Calculated properties

1. hcp Y in P63/mmc, (10-12) surface: DFT (r2SCAN) electron work function 2.94 eV [experiment: Y (P63/mmc): work function 3.1 eV (photoelectric measurement)]
2. Sr2Pd2In(1 0 0) surface in C2/c: DFT (r2SCAN) electron work function 2.70 eV
3. Ti9O2N4(11-22) surface in P-3c1: DFT (r2SCAN) electron work function 3.66 eV
4. La3Pd5Si(1 0 1) surface in Imma: DFT (r2SCAN) electron work function 2.69 eV
5. Zr2Co2In(1 1 0) surface in P4/mbm: DFT (r2SCAN) electron work function 4.03 eV
6. CaNiIn2(0 4 1) surface in Cmcm, spin polarisation off: DFT (r2SCAN) electron work function 3.49 eV
7. Sc2Ti3Ge4(0 1 0) surface in Pnma: DFT (r2SCAN) electron work function 4.84 eV
8. Ca3Bi2O(1 3 0) surface in Cmcm: DFT (r2SCAN) electron work function 3.78 eV
9. Nb10C7 in C2/m, (151) surface: DFT (r2SCAN) electron work function 3.75 eV
10. hexagonal ReB2(10-10) surface: DFT (r2SCAN) electron work function 4.74 eV
11. CaNi2P2(1 0 3) surface in I4/mmm, spin polarisation off: DFT (r2SCAN) electron work function 3.75 eV
12. Ni4Pt5(3 0 1) surface in I4/mmm: DFT (r2SCAN) electron work function 5.13 eV